First-principles data

Ba5Pd2Sb (space group I4/mcm) was studied in r2SCAN meta-GGA, where its bulk modulus B_0 equals 25 GPa. Within r2SCAN+rVV10, Ba6OSb3 (space group Cmc21) is found to have a bulk modulus B_0 of 25 GPa. Within r2SCAN meta-GGA, CoIr3 (space group C2/m) is found to have a bulk modulus B_0 of 320 GPa. Within r2SCAN meta-GGA, Ru6Si5Zn (space group Immm) is found to have a bulk modulus B_0 of 270 GPa. Within r2SCAN+rVV10, NiTe2 (space group P63mc) is found to have a bulk modulus B_0 of 49 GPa. Experimentally, NiTe2 (P-3m1) has a bulk modulus of 53.3 GPa (synchrotron powder XRD at room temperature). Within r2SCAN+U, V2P5O16 (space group P2/c) is found to have a bulk modulus B_0 of 44 GPa. Within r2SCAN+rVV10, In3Sb (space group Pmmm) is found to have a bulk modulus B_0 of 43 GPa. MnAu4Zn3 (space group P4/mmm) was studied in r2SCAN meta-GGA, where its bulk modulus B_0 equals 131 GPa. Within r2SCAN meta-GGA, NiPd2Rh (space group Cm) is found to have a bulk modulus B_0 of 199 GPa. Within r2SCAN meta-GGA, V3Ru4Ga (space group Pmmm) is found to have a bulk modulus B_0 of 251 GPa. Within r2SCAN meta-GGA, Ge2Pd2Sm (space group I4/mmm) is found to have a bulk modulus B_0 of 122 GPa. Within r2SCAN+U, CoCrGaO4 (space group P4122) is found to have a bulk modulus B_0 of 194 GPa. OTi6 (space group P-31m) was studied in r2SCAN meta-GGA, where its bulk modulus B_0 equals 142 GPa. AlMg11Sr (space group C2/m) was studied in r2SCAN meta-GGA, where its bulk modulus B_0 equals 38 GPa. Within r2SCAN+rVV10, C22H12MnO8 (space group P-1) is found to have a bulk modulus B_0 of 38 GPa. Within r2SCAN meta-GGA, BaMn2P2 (space group I4/mmm) is found to have a bulk modulus B_0 of 55 GPa. Within r2SCAN meta-GGA, MoO6SeSr (space group P-1) is found to have a bulk modulus B_0 of 57 GPa. Within r2SCAN meta-GGA, B2CoLaRu (space group I-4m2) is found to have a bulk modulus B_0 of 132 GPa. Within r2SCAN meta-GGA, Cu10ScSr (space group Pmmm) is found to have a bulk modulus B_0 of 108 GPa. Within r2SCAN meta-GGA, CoRu3 (space group P63/mmc) is found to have a bulk modulus B_0 of 289 GPa. Within r2SCAN meta-GGA, BiPtS (space group P213) is found to have a bulk modulus B_0 of 105 GPa. skutterudite Ge12Pt4Th was studied in r2SCAN meta-GGA, where its bulk modulus B_0 equals 125 GPa. Co(C10H8N2)(C2O4) (space group C2) was studied in r2SCAN+rVV10, where its bulk modulus B_0 equals 26 GPa. Within r2SCAN+rVV10, CuPS4Sr (space group I-4) is found to have a bulk modulus B_0 of 35 GPa. C2H3N3O4SZn (space group P-1) was studied in r2SCAN+rVV10, where its bulk modulus B_0 equals 29 GPa. Within r2SCAN meta-GGA, ScPd4Al3 (space group R-3m) is found to have a bulk modulus B_0 of 150 GPa. GeTa5 (space group Cmmm) was studied in r2SCAN meta-GGA, where its bulk modulus B_0 equals 201 GPa. Within r2SCAN meta-GGA, SrY2O4 (strontium yttrium oxide) (space group Cmcm) is found to have a bulk modulus B_0 of 128 GPa. AuGe2LaMg (space group I-4m2) was studied in r2SCAN meta-GGA, where its bulk modulus B_0 equals 82 GPa. Within r2SCAN meta-GGA, B2CuO6Pb2 (space group P21/c) is found to have a bulk modulus B_0 of 60 GPa. ZrPd6Al (space group P4/mmm) was studied in r2SCAN meta-GGA, where its bulk modulus B_0 equals 183 GPa. Within r2SCAN+rVV10, PbSnTe2 (space group R-3m) is found to have a bulk modulus B_0 of 46 GPa.